## rhombohedral CeHfFe$_2$H$_6$ (R-3m), 57Fe Mössbauer parameters
r²SCAN results
EFG asymmetry (Fe): 0.00

## triclinic MgAl$_2$Si$_6$O$_{16}$ (P1)
r²SCAN results
V$_{zz}$(Mg): -1.50 ×10²¹ V/m²
EFG asymmetry (Mg): 0.32
Mg quadrupolar coupling magnitude: 7.20 MHz
highest Mg NQR frequency: 2.12 MHz

## monoclinic RbPb$_2$NpCl$_8$ (P2/m)
r²SCAN+U results
neptunium 5f occupation number per atom: 4.2
occupied Np 5f band centre relative to the VBM: -0.31 eV
chlorine 3p occupation number per atom: 5.5
occupied Cl 3p band centre relative to the VBM: -2.97 eV

## hexagonal Co$_7$B$_3$ (P6$_3$mc)
r²SCAN results
plasma energy: 3.21 eV
RMS Fermi velocity: 2.81 ×10⁵ m/s
ρ$_0$ × λ: 17.1 ×10⁻¹⁶ Ω m²
minimum plasma energy ħω_p: 2.67 eV
highest plasma frequency ω$_p$ in any direction: 4.07 eV
ρλ product along the best axis: 12.0 ×10⁻¹⁶ Ω m²

## MgPt5Te (P4/mmm)
r²SCAN results
calculated band-gap energy: 0.00 eV

## hexagonal BaPdSb (P6$_3$/mmc)
r²SCAN+rVV10 results
Ba-5d N(E$_F$) per eV per Ba atom: 0.32
Pd-4d N(E$_F$) per eV per Pd atom: 0.54
Sb-5s N(E$_F$) per eV per Sb atom: 0.020
Sb-5p N(E$_F$) per eV per Sb atom: 1.09

## monoclinic Ca$_3$Ti$_2$Si$_4$O$_{14}$ (C2/c)
r²SCAN+U results
net spin moment: 0.09 μB per atom

## monoclinic (H$_3$O)$_2$ZrF$_6$ (C2/c)
r²SCAN+rVV10 shifted to the HSE06 gap results
refractive index (589 nm, 23° from c): 1.46
refractive index at 589 nm for light polarized along b: 1.50
real part of the refractive index at 589 nm with the electric field 42° off the a axis: 1.52

## monoclinic Ca$_2$Pt$_2$In$_3$Sn (Cm)
r²SCAN results
compression modulus: 77 GPa

## monoclinic C$_4$H$_2$N$_4$S$_4$ (C2/c)
r²SCAN+rVV10 results
d$_{NN}$(C–H): 1.08 angstrom
d$_{NN}$(C–N): 1.30 angstrom
d$_{NN}$(C–S): 1.71 angstrom

## orthorhombic Sc$_2$SiS (Cmcm)
r²SCAN results
plasma energy: 3.04 eV
RMS Fermi velocity: 3.84 ×10⁵ m/s
ρ$_0$ × λ: 21.3 ×10⁻¹⁶ Ω m²
minimum plasma energy ħω_p: 2.66 eV
highest plasma frequency ω$_p$ in any direction: 3.55 eV
ρλ product along the best axis: 15.0 ×10⁻¹⁶ Ω m²

## orthorhombic OsSb$_2$ (Pnnm)
r²SCAN results
energy above the ground-state hull: 0.0 meV/atom
crystal binding energy relative to isolated atoms: 4.46 eV atom⁻¹
volumetric mass density: 11.07 g/cm^3
DFT+SOC formation energy: -0.047 eV atom⁻¹
observed: density 11.31 g/cm³ (loellingite), formation enthalpy -22.2 kJ/mol (powder, high-temperature direct synthesis calorimetry)

## rhombohedral Ba$_3$Sr$_3$PuO$_8$ (R-3m)
r²SCAN results
d$_{NN}$(Pu–O): 2.25 angstrom
d$_{NN}$(Sr–O): 2.58 angstrom
d$_{NN}$(Ba–O): 2.72 angstrom

## tetragonal TiGaAl$_2$ (P4/mmm)
r²SCAN results
heat of formation: -0.39 eV atom⁻¹

## Heusler MgNi2In (Fm-3m)
r²SCAN results
nickel 3d occupation number per atom: 9.0
barycentre of the filled part of the Ni 3d band referenced to the Fermi energy: -1.67 eV
indium 5s occupation number per atom: 1.4
barycentre of the filled part of the In 5s band referenced to the Fermi energy: -6.58 eV
indium 5p occupation number per atom: 3.0
barycentre of the filled part of the In 5p band referenced to the Fermi energy: -3.40 eV

## NbPdZn2 (P4/mmm)
r²SCAN results
resistivity–mean free path product along the worst axis: 14.6 ×10⁻¹⁶ Ω m²